Computed values

With vdW-DF3-opt2, we obtain for NaLiO (P213) an atomic volume of 11.5 Å³/atom. Calculations on HgCs₂Cl₄ (Pnma) with r2SCAN+rVV10 yield an atomic volume of 34.4 Å³/atom. In the lab, HgCs2Cl4 (Pnma) shows a volume of 35.38 Å³/atom (diffraction). Calculations on Na2VBr2Cl2 (Cmmm) with r2SCAN+U+rVV10 yield an atomic volume of 24.6 Å³/atom. With r2SCAN+rVV10, we obtain for BeMgGeSe₄ (I4̄) an atomic volume of 23.5 Å³/atom.